- K₂U₂TiTe₆ [C2/m, no. 12]: r2SCAN+rVV10 volume 36.2 Å³/atom
- Ti2VRu [P4/mmm]: r2SCAN meta-GGA volume 15.2 Å³/atom
- Cu₂ZrBr₆ [R3̄, no. 148]: r2SCAN+rVV10 volume 26.7 Å³/atom
- Ag₂AuPS₄ [Fmm2, no. 42]: r2SCAN meta-GGA volume 22.3 Å³/atom
- Rb₂PuZrTe₄ [P2/m, no. 10]: r2SCAN+rVV10 volume 35.6 Å³/atom
- Ba₂Cd₂O₂TeS [P3m1, no. 156]: r2SCAN+rVV10 volume 25.6 Å³/atom
- V₃Cr₂Fe [P4/mmm, no. 123]: r2SCAN meta-GGA volume 12.7 Å³/atom
- CuOsBr₆ [C2/m, no. 12]: r2SCAN+rVV10 volume 26.9 Å³/atom
- AgAu4Zn2Al [R-3m]: r2SCAN meta-GGA volume 16.2 Å³/atom
- TlSr₂NbO₆ [P2₁/c, no. 14]: r2SCAN meta-GGA volume 14.0 Å³/atom
- Ba2Ag2Al [C2/c]: r2SCAN meta-GGA volume 30.4 Å³/atom
- Lu₇Pd₂Te₂ [Imm2, no. 44]: r2SCAN meta-GGA volume 25.4 Å³/atom [experiment: volume = 25.34 Å³/atom (diffraction)]
- Yb₆TeO₁₂ [R3̄, no. 148]: r2SCAN meta-GGA volume 12.9 Å³/atom
- CrTa₂O₅N [C2/m, no. 12]: r2SCAN+U volume 11.2 Å³/atom
- Tl₃Ac₂BiS₆ [C2/m, no. 12]: r2SCAN+rVV10 volume 29.4 Å³/atom
- RbAuBr₆ [P1̄, no. 2]: r2SCAN+rVV10 volume 32.9 Å³/atom
- K2Pt(IO3)6 [R-3]: r2SCAN meta-GGA volume 15.4 Å³/atom
- FeSb₂O₄ [P4₂/m, no. 84]: r2SCAN+U volume 16.8 Å³/atom [experiment: FeSb2O4 (P42/mbc): volume = 15.58 Å³/atom (diffraction)]
- La₆AuSe₅ [C2/m, no. 12]: r2SCAN+rVV10 volume 28.5 Å³/atom
- TlPbCrCl6 [P312]: r2SCAN+U+rVV10 volume 29.7 Å³/atom
- LiCrGe₂O₆ [P2₁/c, no. 14]: r2SCAN+U volume 10.8 Å³/atom [experiment: volume = 10.79 Å³/atom (295 K, diffraction)]
- Rb₃LaAc₂Se₆ [C2/m, no. 12]: r2SCAN+rVV10 volume 35.1 Å³/atom
- AgCu₅Br₁₂ [P1̄, no. 2]: r2SCAN+U+rVV10 volume 25.5 Å³/atom
- Ca₇VN₆ [Pbcn, no. 60]: r2SCAN meta-GGA volume 15.9 Å³/atom
- LiNiF₄ [C2/m, no. 12]: r2SCAN+U volume 10.1 Å³/atom
- PbO2 [P21/m]: r2SCAN+rVV10 volume 16.9 Å³/atom [experiment: PbO2 (P42/mnm): volume = 13.87 Å³/atom (diffraction)]
- Li4PdPtH4 [P4/mmm]: r2SCAN meta-GGA volume 9.8 Å³/atom
- Sr₆CdHf(BO₃)₆ [R3̄, no. 148]: r2SCAN meta-GGA volume 12.6 Å³/atom
- KFeMo₂O₈ [C2/c, no. 15]: r2SCAN+U volume 16.6 Å³/atom
- AuPSe₄ [P1̄, no. 2]: r2SCAN+rVV10 volume 28.6 Å³/atom
- Ca5In2 [R-3m]: r2SCAN meta-GGA volume 33.5 Å³/atom
- TiCuGaSi [P4/nmm, no. 129]: r2SCAN meta-GGA volume 14.2 Å³/atom